* VCuI2F (C2/m, No. 12), under 3 GPa: DFT (PBEsol) magnetic moment per atom 0.00 μB/atom
* sodium lithium chromium oxide (NaLiCrO3) (P1, No. 1): PBE+U magnetic moment per atom 0.33 μB/atom
* scandium silver cobalt fluoride (ScAg2CoF7) (Imma, No. 74): DFT (r2SCAN) magnetic moment per atom 0.00 μB/atom
* intermetallic Mn3Zn2In (P4/mmm, No. 123): revPBE magnetic moment per atom 1.51 μB/atom
* L12 Fe3Pt, under 6 GPa: DFT (PBE) magnetic moment per atom 2.08 μB/atom [measured: Fe3Pt (Cu3Au (L1_2) type, ordered, Pm-3m) at ambient pressure: saturation moment per atom 2.2 μB (extrapolated to 0 K, magnetization)]
* Fe2CoNiB2 (Fmm2): DFT (LDA) (remark: doubtful) magnetic moment per atom 0.47 μB/atom
* rubidium cobalt vanadium oxide (Rb4CoVO6) (Amm2, No. 38): DFT (r2SCAN) magnetic moment per atom 0.00 μB/atom
* intermetallic Ni3Cu (I4/mmm, No. 139): DFT (PBE) magnetic moment per atom 0.39 μB/atom
* strontium lanthanum manganese oxide (SrLaMn4O7) (P2_1, No. 4): PBE+U magnetic moment per atom 0.08 μB/atom
* hafnium zirconium vanadium telluride (HfZr2VTe8) (P3m1, No. 156): rev-vdW-DF2 magnetic moment per atom 0.11 μB/atom
* vanadium selenide (VSe2), 2D sheet: DFT (PBE) (remark: doubtful) magnetic moment per atom 0.20 μB/atom
* intermetallic CrFeCoCu (F-43m, No. 216): DFT (PBEsol) (remark: doubtful) magnetic moment per atom 1.47 μB/atom
* intermetallic Fe2CoPd3Ni2 (Pmmm, No. 47), under biaxial strain of +3% in the (100) plane: DFT (LDA) magnetic moment per atom 1.22 μB/atom
* iron cobalt boride (FeCoB2) (Pmn2_1, No. 31), +1.5% [010] uniaxial strain: DFT (PBEsol) magnetic moment per atom 0.28 μB/atom
* CrFeRh2 (I4/mmm): rVV10 (remark: doubtful) magnetic moment per atom 0.25 μB/atom
* SbVSe4, sheet, +1.6% uniaxial strain in its plane, at right angles to a shortest lattice vector: DFT (PBEsol) magnetic moment per atom 0.05 μB/atom
* perovskite-type Mn4C (Pm-3m), on the lattice of Mn4N: DFT (r2SCAN) magnetic moment per atom 2.68 μB/atom
* intermetallic FeCo2Pd (P4mm, No. 99): WC magnetic moment per atom 1.63 μB/atom
* TaFe (Cmmm): PBE+rVV10L magnetic moment per atom 0.00 μB/atom
* intermetallic MnCoNi2 (Pmmm, No. 47), (010) plane strained biaxially by +1.5%, remaining dimensions unchanged: DFT (PBEsol) magnetic moment per atom 0.00 μB/atom
* niobium titanium oxide (NbTi3O8) (C2/m, No. 12), under biaxial strain of +2.4% in the (001) plane: DFT (PBE) magnetic moment per atom 0.07 μB/atom
* AgCrSSe (R3m, No. 160): revPBE magnetic moment per atom 0.75 μB/atom
* iridium oxide (Ir3O4) (Fd-3m, No. 227): DFT (PBE) magnetic moment per atom 0.00 μB/atom
* fcc Ni: LDA (VWN) magnetic moment per atom 0.62 μB/atom [measured: saturation moment per atom 0.6158 μB (0 K, saturation magnetisation)]